{"compound": "orthorhombic O6 Pb2 Sn1 Ti1", "space_group": "Pmm2", "method": "MACE-MPA-0 (machine-learned potential)", "K_0 [GPa]": 73}
{"compound": "cubic boron arsenide", "space_group": "F4̄3m", "method": "GW (G₀W₀@PBE)", "calculated direct gap E_g,dir [eV]": 4.115, "experiment": "smallest direct gap 4.12 eV (zinc blende, 300 K, spectroscopic ellipsometry)"}